Simulation summary

At the DFT (PBEsol) level, a (010) slab of monoclinic Zr2NiCu [P2_1/m] (8.3 Å film) shows a workfunction of 3.92 eV.

At the HSE06 hybrid DFT level, the (001) surface of celestine (SrSO4) [Pnma] (3.4 Å film) shows an average nearest-neighbor distance of 1.661 Å, a film thickness measured between the outermost atomic centers of 2.656 Å and a shortest interatomic distance of 1.461 Å.

According to r2SCAN meta-GGA, a (101) slab of tetragonal Y2Ti2O5S2 [I4/mmm] (3.7 Å film) has a specific surface energy of 0.77 J m⁻².

At the HSE06 hybrid DFT level, a (001)-oriented film of MgCu4P2 (about 9 Å thick (on the ordered crystal's own axes), with Ca for the outermost Mg) shows a calculated band gap of 0.00 eV.

According to DFT-LDA, tetragonal SiSe2 [P-4m2] (remark: doubtful: differences from other cells or methods may come from unequal k-meshes, smearings or other settings) has a CBM effective mass of 0.20 m0.

According to rVV10, monoclinic Sn3Ge2S2Se8 [Cm] has a formation energy of -0.23 eV/atom.

At the LDA+SOC level, MgZrRhIn [F-43m] shows a CBM effective mass of 0.73 m0.

At the DFT (PBEsol) level, monoclinic CsTl2NbTe3Se [Cm] (remark: doubtful) shows a CBM effective mass of 1.09 m0.

At the HSE06 hybrid DFT level, Ga substituting for Zn (site 1 of 2) in MgBeZn2Te4 [P3m1] (1 in 8) shows a calculated E_gap (HOMO-LUMO) of 0.000 eV.

According to PET-OMAD-S (machine-learned potential), a neutral Sb-on-In antisite (site 3 of 5) in monoclinic In5GaP4Sb2 [Cm] (36-atom cell, from the pure elements) has a defect formation energy of 1.51 eV.

According to HSE06 hybrid DFT, Al replacing Sn in tetragonal Ba3Rh4Sn4 [I-42m] (1 in 12) has an electronic DOS in a window of about ±0.4 eV centered on the Fermi energy of 0.464 states/eV per atom.

At the PBEsol+DMFT level, rhombohedral Ta2Nb2CrC5 [R-3m] shows a largest lasting magnetic moment of any d shell in the paramagnetic regime of 1.579 μB and a maximum instantaneous local moment of a d shell of 2.365 μB.

At the HSE06 hybrid DFT level, a neutral vacant Cu site (site 1 of 3) in monoclinic Sr2LaCu9 [C2/m] (36-atom cell, from the pure elements) (remark: doubtful: it includes the strain energy of another functional's geometry) shows a defect formation energy of 0.75 eV.

At the HSEsol level, the (11-20) surface of CaZnOS [P63mc] (9.3 Å film) shows a calculated band gap of 3.90 eV. As measured, bulk CaZnOS (P63mc) has a band gap of 3.7 eV (experimental value quoted from Sambrook et al. 2007).

According to DFT (PBEsol), Ag replacing W in WC-type WN (1 in 18) has a substitutional energy of 0.91 eV.

At the r2SCAN meta-GGA level, the (11-20) surface of FrCrSe2 [R-3m] (3.9 Å film) shows a largest local magnetic moment (spin contribution) of 3.120 μB.